First-principles data

LiNd₂AgBi₄ (P-4m2) was studied in PET-OMat-S (machine-learned potential), where its formation energy equals -0.6 eV/atom. Ni₂AgSn (Fm-3m) (same cell size and shape as Ni₂MnSn) was studied in WC, where its magnetic moment equals 0.0 μB/atom. Within DFT-PBEsol, CdHgS2 (P3m1) is found to have a density of 6.220 g/cm³, a mean distance to the nearest neighbour of 2.535 Å, a lattice constant a of 4.149 Å, a lattice constant c of 13.51 Å and a mean distance from the Hg site to its 4 nearest neighbours of 2.545 Å. Within MACE-MPA-0 (machine-learned potential), FePtNi₆ (Pmm2) ((010) plane strained biaxially by -1%) is found to have an energy relative to the unstrained cell of 2.436 meV/atom and a mean in-plane stress, positive in tension of -3.315 GPa. Nb₂Cr₂CN (P4mm) was studied in DFT-r2SCAN, where its density of states within about 0.2 eV of the Fermi level equals 0.405 states/eV per atom. Within PBE+D2, full-Heusler MnPd₂Sb is found to have a density of states within about 0.2 eV of the Fermi level of 0.421 states/eV per atom, a mean Fermi velocity of 5.450 10⁵ m/s, a spin polarisation near the Fermi level of -14.71 % and a largest spin moment on one atom of 3.958 μB. In experiments on MnPd2Sb (Fm-3m), the ordered moment is 4.4 μB (for Mn, magnetic and neutron diffraction study). Within PW91, Co2MoVP4 (P-6m2) is found to have a formation energy of -0.6 eV/atom. rock-salt zinc telluride was studied in DFT-PBEsol, where its density of states within about 0.2 eV of the Fermi level equals 0.490 states/eV per atom and its mean Fermi velocity equals 6.713 10⁵ m/s. ordered In₀.₅Ga₀.₅N (Pmn2₁) ((001) plane strained biaxially by -1%) was studied in DFT-PBE, where its lattice constant a equals 3.353 Å, its lattice constant b equals 5.886 Å, its lattice constant c equals 5.514 Å, its density equals 6.487 g/cm³, its mean distance to the nearest neighbour equals 2.005 Å and its shortest distance from Ga to its first shell of neighbours equals 1.938 Å. ordered W₀.₅Mo₀.₅ (Ama2) ((010) plane strained biaxially by +1.2%) was studied in DFT-PBEsol, where its density of states within about 0.2 eV of the Fermi level equals 0.512 states/eV per atom, its energy relative to the unstrained cell equals 6.181 meV/atom and its mean in-plane stress, positive in tension equals 5.345 GPa. TiTaRu₂ (Fm-3m) was studied in DFT-PBE, where its lowest optical phonon at the zone centre (negative if imaginary) equals 160.2 cm⁻¹. ordered Mg₀.₅Zn₀.₅Cl₂ (P-4m2) was studied in LAK, where its electron effective mass equals 0.44 m_e. Within DFT (LDA), Hg₃S₂Se (P3m1) (under 6 GPa pressure) (remark: without LO-TO splitting) is found to have a highest zone-center phonon of 315 cm-1. Hf₂TaTiO₈ (Pmm2) was studied in DFT (LDA), where its magnetic moment equals 0.1 μB/atom. Within MACE-MPA-0 (machine-learned potential), TaWC₂ (R-3m) (+2.4% [1-100] uniaxial strain, lateral dimensions fixed) is found to have an energy relative to the unstrained cell of 9.918 meV/atom and a uniaxial stress, positive in tension of 11.79 GPa. In₄AlN₂Sb₃ (R3m) was studied in DFT-PBEsol (remark: doubtful), where its density of states within about 0.2 eV of the Fermi level equals 0.204 states/eV per atom. Within PBE+U, Ca2FeNbO6 (P21/m) is found to have a formation energy of -2.9 eV/atom. Ga₂NP (P-4m2) was studied in MACE-MPA-0 (machine-learned potential), where its bulk modulus equals 80 GPa. Within DFT-PBEsol, CsCl-type AgLi (Pm-3m) (remark: without LO-TO splitting) is found to have a highest zone-center phonon of 340 cm-1. B2NP (R3m) was studied in PET-MAD-S 1.6 (machine-learned potential), where its elastic constant C44 equals 176.6 GPa. Li₂MnSeO₆ (Pnn2) was studied in PBE+U, where its volume equals 10 Å³/atom. zinc tin arsenide (P-4m2) was studied in DFT-PBEsol, where its density equals 5.534 g/cm³, its mean distance to the nearest neighbour equals 2.492 Å, its lattice constant a equals 4.157 Å, its lattice constant c equals 5.799 Å and its shortest distance from Sn to another atom equals 2.629 Å. Experimentally, ZnSnAs2 (chalcopyrite, I-42d) has a density of 5.53 g/cm³ (pycnometric). Within RPBE, BaHfO₂S (P4/mmm) is found to have a formation energy of -2.7 eV/atom. Within DFT-PBE, Sc5AlN6 (C2/m) (+1% biaxial strain in the (001) plane) is found to have a longest distance from Sc to its first shell of neighbours of 2.302 Å and a strain normal to the (001) plane of -0.512 %.